[r2SCAN] Ba₂MnTeO₆ in Fm3̄m (remark: not the ground state): volume = 13.9 Å³/atom; vs lab value: volume 13.84 Å³/atom (100 K, diffraction)
[r2SCAN] RbKS in P42/mmc: volume = 36.7 Å³/atom